Computed values

Calculations on ordered In0.25Ga0.75As (No. 8) (ordered Cm structure with 46% unlike-atom pairs) with SevenNet-0+D3(BJ) (machine-learned potential) yield a formation enthalpy of -0.26 eV per atom.
With GFN1-xTB (tight binding), we obtain for InGa3N3Sb (Pmm2) a mean atomic volume of 15.9 Å³ per atom.
Calculations on Ta (No. 229) with PBE+D3(BJ)-ATM+SOC yield an elastic modulus C44 of 86.48 GPa. In experiments on Ta (Im-3m), the C44 is 82.5 GPa (single crystal).
With DFT-PBEsol, we obtain for Pb6C5Ge (R3) a formation enthalpy of 1.33 eV per atom.
With PBE0@PBE, we obtain for a 2D form of GeSb2S4 a calculated electronic band gap of 1.11 eV.
Calculations on TiWSi4 (No. 38) (uniaxial strain ∥ [001]: -2.4%) with DFT-r2SCAN yield a DOS within ~0.2 eV of EF of 0.463 states/eV per atom, an E(ε) − E(0) of 4.890 meV per atom and an applied uniaxial stress (σ > 0 for tension) of -5.236 GPa.
Calculations on Mg2AuIn (Pmm2) (-1% biaxial strain in the (010) plane) with DFT-PBE yield a mean atomic volume of 20.9 Å³ per atom.
With DFT-PBE, we obtain for Cs2LiAsI6 (No. 123) (+1% biaxial strain parallel to (001)) a DOS within ~0.2 eV of EF of 0.379 states/eV per atom, an E(ε) − E(0) of 1.037 meV per atom and a ⟨σ∥⟩ (tension positive) of 0.315 GPa.
With SevenNet-0+D3(BJ) (machine-learned potential), we obtain for Sc2AlN3 (No. 139) (uniaxial strain ∥ [110]: +1%) an E(ε) − E(0) of 1.147 meV per atom and an applied uniaxial stress (σ > 0 for tension) of 3.514 GPa.
With DFT-PBE, we obtain for cubic perovskite PbTiO3 (initial space group: Pm-3m) a ρ of 8.051 g/cm^3, a mean nearest-neighbor separation of 2.149 Å, an a of 3.969 Å and a minimum pair distance r_min around Pb sites of 2.806 Å. Experiment gives it a = 3.97 Å (cubic). Experiment gives PbTiO3 (P4mm) a density of 7.9 g/cm³ (single crystal).
With DFT-PBE, we obtain for ZrSiO4 (No. 65) an a of 6.414 Å, a lattice constant b of 6.613 Å, a c of 2.983 Å, a ρ of 4.812 g/cm^3 and a mean nearest-neighbor separation of 1.867 Å. In the lab, ZrSiO4 (zircon, I41/amd) shows a density of 4.7 g/cm³ (298 K).
With DFT-PBE, we obtain for WFeCu2Sb2 (No. 99) (uniaxial strain ∥ [110]: +1.5%) (remark: doubtful: the average over energy may be far from the value at the Fermi level itself, and can even change the other way) a DOS within ~0.4 eV of EF of 0.697 states/eV per atom.
Calculations on ordered Hf0.25Zr0.25Ti0.5Se2 (No. 25) (+2% biaxial strain parallel to (001)) with GFN1-xTB (tight binding) yield an E(ε) − E(0) of 8.820 meV per atom and a ⟨σ∥⟩ (tension positive) of 2.850 GPa.
With DFT-PBEsol, we obtain for ordered Ga0.5Al0.5As0.25Sb0.75 (No. 115) a Debye temperature (elastic) of 281.4 K and a hole eff. mass (directional harmonic avg.) of 0.104 mₑ.
Calculations on SnZnSi2O6 (No. 15) (+0.75% biaxial strain parallel to (100)) with DFT-r2SCAN yield a distance from silicon to the furthest atom in its first coordination sphere of 1.643 Å and an out-of-plane strain ε⊥ for the (100) orientation of -0.463 %.
Calculations on In2GaPSb2 (No. 156) (keeping the In2GaAsSb2 lattice) with PET-OMat-S (machine-learned potential) yield an elastic modulus C44 of 20.17 GPa, a Poisson's ratio (Voigt–Reuss–Hill average) of 0.242, a longitudinal sound velocity vl (polycrystalline) of 3.642 km s⁻¹, a transverse acoustic velocity vT in polycrystalline form of 2.125 km s⁻¹ and a Debye temperature (elastic) of 220.8 K.
Calculations on ordered Ga0.25Al0.75N (No. 6) (+2% biaxial strain parallel to (010)) with DFT-PBEsol yield a static dielectric constant κ of 9.4.
Calculations on BaSr2Cr2O6 (No. 139) with PBE+U yield an a of 3.980 Å and a c of 20.75 Å.
With DFT-PBEsol, we obtain for ordered MgCuS1.5Se0.5 (No. 156) a ρ of 3.563 g/cm^3, a mean nearest-neighbor separation of 2.313 Å, an a of 3.845 Å, a c of 12.77 Å and an average of the 4 shortest interatomic distances from the Cu site of 2.313 Å.
With MACE-MPA-0+D3(BJ) (machine-learned potential), we obtain for AuI (P42/ncm) a mean atomic volume of 31.6 Å³ per atom. Experimentally, AuI (P42/ncm) has a volume of 32.48 Å³/atom (diffraction).
Calculations on a 2D form of NbMoS3Se (biaxially strained in plane by +0.5%) with AM05 (remark: doubtful) yield a vacuum work function of 5.90 eV.
With r2SCAN+D3(BJ), we obtain for HgGaSSe (No. 187) (keeping the InGaSSe lattice) a mean nearest-neighbor separation of 2.430 Å and an average of the 4 shortest interatomic distances from the Hg site of 2.539 Å.
With DFT-PBEsol, we obtain for a 2D form of TlI (biaxially strained in plane by +1.5%) an E(ε) − E(0) of 2.288 meV per atom and an average in-plane stress (tensile positive) of 0.452 N/m.
With DFT-r2SCAN, we obtain for anhydrite (CaSO4) (Cmcm) (-1.6% uniaxial strain along [100]) a distance from sulfur to the furthest atom in its first coordination sphere of 1.474 Å and an average transverse strain of 0.209 %.
With DFT-PBEsol, we obtain for ordered PbHf0.5Ti0.5O3 (No. 25) (uniaxial strain ∥ [010]: +2%) a mean atomic volume of 13.4 Å³ per atom.
Calculations on Na2AgI3 (No. 164) (-0.8% biaxial strain parallel to (0001)) with HSE06@PBE yield a calculated electronic band gap of 3.57 eV.
Calculations on AuAlSn2 (No. 164) with DFT-PBEsol yield a mean atomic volume of 22.7 Å³ per atom.
With MACE-MPA-0 (machine-learned potential), we obtain for Ag3Hg (No. 221) a longitudinal sound velocity vl (polycrystalline) of 2.964 km s⁻¹, a transverse acoustic velocity vT in polycrystalline form of 1.320 km s⁻¹ and a Debye temperature (elastic) of 166.2 K.
With MACE-MPA-0 (machine-learned potential), we obtain for ordered Ba0.5Ca0.5HfO3 (No. 99) (ordered P4mm structure with 67% unlike-atom pairs) (remark: doubtful: the cell is unstable against strain in DFT) a B0 of 142 GPa.
With DFT-PBEsol, we obtain for ordered Ga0.5In0.5N (No. 160) a min. optical phonon freq. at Γ (imag. as negative) of 102.9 cm⁻¹.
Calculations on Ir3Al (No. 164) with DFT-PBE yield a ρ of 17.52 g/cm^3, a mean nearest-neighbor separation of 2.636 Å, an a of 2.779 Å, a c of 8.554 Å and an average of the 12 shortest interatomic distances from the Ir site of 2.739 Å.
Calculations on Ag5FeF8 (No. 166) with PBE+U yield a net magnetic moment μ of 0.36 μ_B/atom.